ZrCaNa2O4 (#10) / r²SCAN shifted to the HSE06 gap / refractive index n for 589 nm light polarised at 40° to the c axis 1.78 / index of refraction for b-polarized light (589 nm) 1.87 / refractive index for 589 nm light polarised at an angle of 20° to the a-axis 1.92
Tc2Rb5O6 (#15) / DFT (r2SCAN) / Rb 4p electron count per atom (filled states) 5.9 / occupied Rb 4p band center relative to the valence band maximum -12.75 eV / Tc 4d electron count per atom (filled states) 5.1 / occupied Tc 4d band center relative to the valence band maximum -4.94 eV / O 2p electron count per atom (filled states) 5.0 / occupied O 2p band center relative to the valence band maximum -4.84 eV
InBiBa2Se5 (#36) / r²SCAN+rVV10 / electron effective mass along a 0.16 m₀ / electron effective mass along c 0.28 m₀ / b-axis electron effective mass 0.50 m₀
In4Au2Sr3 (#12) / DFT (r2SCAN) / CIELAB lightness L* 82 / CIE 1976 a* coordinate -3 / CIE b* 8 / C*ab 9
hexagonal VBaSe3 / DFT (r2SCAN) / formation energy from the elements -1.46 eV atom⁻¹
CuMg (#166) / DFT (r2SCAN) / principal component of the electric field gradient at the copper site -4.96 ×10²¹ V/m² / Cu quadrupolar asymmetry parameter ηQ 0.76 / abs(CQ) for Cu 26.4 MHz / position of the highest-frequency peak in the copper NQR spectrum 14.4 MHz
PCl3 (#62) / r²SCAN+rVV10 / band-gap shift per unit pressure -279 meV/GPa / theoretical volumetric deformation potential of the energy gap 2.47 eV / theoretical V(∂Eg^dir/∂V) 1.77 eV / modulus of hydrostatic compression 8.8 GPa
Ag2IrMg4 (#166) / DFT (r2SCAN) / theoretical electronic band gap 0.00 eV
NpPbK2Cl8 (#10) / r²SCAN+rVV10 / 300 K effective density of valence-band states NV 7.1e+19 cm^-3 / E(VB) − E(VB−1) in the spin channel of the valence-band maximum 0.05 eV / energy distance to the opposite-spin VBM 0.03 eV
SnPd3Te (#59) / r²SCAN+rVV10 / resistivity × MFP, worst axis 58.1 ×10⁻¹⁶ Ω m²
Cd3OsSc4 (#123) / DFT (r2SCAN) / density of states at the Fermi level with spin-orbit coupling 0.67 per eV per atom
Mn2CoS4 (#74) / hybrid DFT (HSE06) / theoretical smallest direct band-gap energy Eg,dir 0.61 eV
VTi2Na3Te6 (#12) / r²SCAN+rVV10 / Ti 3d electron count per atom (filled states) 2.7 / occupied Ti 3d band center relative to the valence band maximum -2.17 eV / V 3d electron count per atom (filled states) 3.8 / occupied V 3d band center relative to the valence band maximum -1.15 eV / Te 5s electron count per atom (filled states) 1.8 / occupied Te 5s band center relative to the valence band maximum -11.18 eV
AuRhHf (#107) / DFT (r2SCAN) / resistivity × MFP, worst axis 22.5 ×10⁻¹⁶ Ω m²
IrLa3NSe (#11) / r²SCAN+rVV10 / DOS at the Fermi level 0.47 per eV per atom
Sn5Ni2Sc4 (#10) / DFT (r2SCAN) / shortest Ni–Ni distance 2.58 Å / shortest Ni–Sn distance 2.67 Å / shortest Sc–Ni distance 2.67 Å / shortest Sc–Sn distance 3.02 Å
C10H11CdNO8 (#2) / r²SCAN+rVV10 / bulk modulus B 27 GPa
Ca3Ba2Sb4 (#14) / r²SCAN+rVV10 / electron DOS effective mass 5.1 m₀ / effective density of states in the conduction band at 300 K 2.9e+20 cm^-3 / ΔE to next CB 0.00 eV / effective mass of holes 0.81 m₀ / density of states effective mass of holes 1.6 m₀ / 300 K effective density of valence-band states NV 5.1e+19 cm^-3
CaNi4SbP2 (P4/mmm) / DFT (r2SCAN) / formation energy from the elements -0.59 eV atom⁻¹
Y5As4S (I4/m) / DFT (r2SCAN) / interband contribution to ε2 at 3 eV 8.7 / interband contribution to ε2 at 5 eV 8.8
C5H3ClCuN2O2 (#7) / r²SCAN+rVV10 / m* of holes at 20° from the c-axis 12 m₀
Nb2YGe2 (#139) / DFT (r2SCAN) / Re εr at 633 nm wavelength 7.7 / imaginary dielectric function ε2(633 nm) 25
Tl2YGaCl6 (R-3) / r²SCAN+rVV10 / abs(CQ) for Ga 6.43 MHz / position of the highest-frequency peak in the gallium NQR spectrum 3.22 MHz / principal component of the electric field gradient at the chlorine site 3.13 ×10²¹ V/m² / Cl quadrupolar asymmetry parameter ηQ 0.14 / abs(CQ) for Cl 6.19 MHz / position of the highest-frequency peak in the chlorine NQR spectrum 3.10 MHz
KAu2F7 (C2/c) / DFT (r2SCAN) / formation energy from the elements -1.62 eV atom⁻¹
RuGaSr2O6 (#225) / DFT (r2SCAN) / formation energy from the elements -2.29 eV atom⁻¹
BiLa6Se3S2 (#12) / r²SCAN+rVV10 / bismuth 6p band centre (filled states only, Fermi level at zero) -2.38 eV / Se 4p electron count per atom (filled states) 4.5 / selenium 4p band centre (filled states only, Fermi level at zero) -4.35 eV / S 3p electron count per atom (filled states) 4.5 / sulfur 3p band centre (filled states only, Fermi level at zero) -4.67 eV
LaAg2Si2 (I4/mmm) / DFT (r2SCAN) / λ at the reflectance dip 690 nm / reflectance at the dip minimum 42 %
Zr5TiRu4 (P4/mmm) / DFT (r2SCAN) / cell volume per atom 17.9 A^3/atom
BiOF (#62) / DFT (r2SCAN) / cell volume per atom 14.9 A^3/atom; vs experiment: BiOF (P4/nmm): volume = 14.57 Å³/atom (diffraction)
Cu2BiLa3O8 (#99) / r²SCAN+U / shortest Cu–O distance 1.99 Å / shortest Bi–O distance 2.32 Å / shortest La–O distance 2.34 Å
RhCo5O8 (#166) / r²SCAN+U / Co 3d electron count per atom (filled states) 7.2 / occupied Co 3d band center relative to the valence band maximum -2.97 eV / Rh 4d electron count per atom (filled states) 7.3 / occupied Rh 4d band center relative to the valence band maximum -2.02 eV / O 2p electron count per atom (filled states) 5.0 / occupied O 2p band center relative to the valence band maximum -4.45 eV
CuY3Ge3 (#12) / DFT (r2SCAN) / Re εr at 633 nm wavelength 6.9 / imaginary dielectric function ε2(633 nm) 18